DFT results

According to rigid-ion Morse (force field), MgNi3O4 [R-3m] (+2.4% biaxial strain in the (11-20) plane) has an energy relative to the unstrained cell of 11.89 meV/atom and a mean in-plane stress, positive in tension of 8.265 GPa.

According to PBEsol, CdMoTa₂ [Fm-3m] has a bulk modulus of 200 GPa.

At the PBEsol level, NiBi2PbO6 [R3] shows a volume of 14 Å³ per atom.

Experiment gives TiO2 (P42/mnm) a volume of 10.39 Å³/atom (diffraction). At the MACE-MPA-0 (machine-learned potential) level, rutile TiO2 [P42/mnm] shows a volume of 11 Å³ per atom.

At the PBEsol level, ordered Cd₀.₅Hg₀.₅S₀.₅Se₀.₅ [R3m] (biaxial ε∥ = -1.5%, (0001) plane) shows a lattice constant a of 4.174 Å, a lattice constant c of 21.01 Å, a density of 6.666 g/cm³, a mean distance to the nearest neighbour of 2.549 Å, a shortest distance from Hg to its first shell of neighbours of 2.554 Å and a longest distance from Hg to its first shell of neighbours of 2.646 Å.

According to revPBE, CuO₂Zn [P-4m2] has a magnetic moment of 0.2 μB per atom.

According to PBE, Mg3ZnO4 [R-3m] has a lattice constant a of 3.025 Å, a lattice constant c of 29.57 Å, a density of 4.301 g/cm³, a mean distance to the nearest neighbour of 2.129 Å and a shortest distance from Zn to another atom of 2.165 Å.

Measurements on Nb3Ge (Pm-3n) find a volume of 17.25 Å³/atom (diffraction). At the r2SCAN level, A15 niobium-germanium shows a volume of 17 Å³ per atom.